Simulation summary

hexagonal Ti2TaCu6 (space group P6/mmm) by PBEsol => atomic volume 13.0 Å3/atom
2H-TaS2 (space group P63/mmc), -3% biaxial strain in the (0001) plane by HSE06+D3(BJ) => atomic volume 17.0 Å3/atom [measured: unstrained TaS2 (P63/mmc): volume 19.18 Å³/atom (diffraction)]